Calculated properties

compound & space group & system & method & result & expt. \\
\hline
rhombohedral MoB$_{2}$ & - & Cl incorporated on the B sublattice (site 2 of 2), 1 in every 16 substituted & r²SCAN & density of states within about 0.4 eV of the Fermi level 0.273 states/eV per atom & - \\
Cd$_{4}$ZnTe$_{5}$(100) slab & I-4, #82 & 15.2-Å-thick slab & r²SCAN & theoretical band gap 1.2 eV & bulk Cd4ZnTe5 (alloy, F-43m): band gap 1.57 eV (300 K, optical transmission cut-on) \\